In experiments on CsBr (CsCl structure, Pm-3m), the longitudinal speed of sound is 2.464 km/s (polycrystal, derived from elastic constants and density, VRH average) and the Debye temperature is 149.5 K (0 K, from elastic constants, low-temperature limit). In experiments on CsBr (CsCl type, Pm-3m), the transverse speed of sound is 1.408 km/s (single crystal, 298 K, Hill average of single-crystal constants, ultrasonic pulse).
Task: estimate the DFT (PBEsol) result for rock-salt caesium bromide (Fm-3m).
Answer: longitudinal speed of sound in a polycrystal 2.310 km/s, transverse speed of sound in a polycrystal 1.228 km/s and elastic Debye temperature 113.5 K

Task: estimate the PET-OMat-S (machine-learned potential) result for ordered Ga0.6Al0.4P0.2Sb0.6As0.2 (Cm).
Answer: longitudinal speed of sound in a polycrystal 4.620 km/s, transverse speed of sound in a polycrystal 2.687 km/s and elastic Debye temperature 297.0 K

Measurements on ZnS (F-43m) find a longitudinal speed of sound of 5.31 km/s (sphalerite, mean value for mineral), a transverse speed of sound of 2.78 km/s (from the shear modulus and density) and a Debye temperature of 315 K (zincblende).
Task: estimate the Stillinger-Weber (force field) result for zinc-blende ZnS.
Answer: longitudinal speed of sound in a polycrystal 5.138 km/s, transverse speed of sound in a polycrystal 2.309 km/s and elastic Debye temperature 286.9 K

Task: estimate the PET-OMat-S (machine-learned potential) result for In4Ga3BAl2Sb10 (C2).
Answer: longitudinal speed of sound in a polycrystal 3.829 km/s, transverse speed of sound in a polycrystal 2.151 km/s and elastic Debye temperature 226.6 K

Q: What does GFN1-xTB (tight binding) give for Al5GaP2As4 (Cm)?
A: The longitudinal speed of sound in a polycrystal is 5.511 km/s, the transverse speed of sound in a polycrystal is 2.968 km/s and the elastic Debye temperature is 353.4 K.

In the lab, InP (F-43m) shows a longitudinal speed of sound of 5.13 km/s (zincblende, 300 K), a transverse speed of sound of 3.08 km/s and a Debye temperature of 321 K (zincblende, 0 K).
Q: What does SevenNet-0 (machine-learned potential) give for zinc-blende InP (F-43m)?
A: The longitudinal speed of sound in a polycrystal is 4.668 km/s, the transverse speed of sound in a polycrystal is 2.603 km/s and the elastic Debye temperature is 289.7 K.

In the lab, ScN (Fm-3m) shows a Debye temperature of 721 K.
Q: What does PET-OMAD-S (machine-learned potential) give for rock-salt ScN (Fm-3m)?
A: The longitudinal speed of sound in a polycrystal is 9.634 km/s, the transverse speed of sound in a polycrystal is 6.075 km/s and the elastic Debye temperature is 891.4 K.

Task: estimate the PET-OMAD-S (machine-learned potential) result for Ga2InAl3Sb6 (P1).
Answer: longitudinal speed of sound in a polycrystal 4.063 km/s, transverse speed of sound in a polycrystal 2.237 km/s and elastic Debye temperature 239.7 K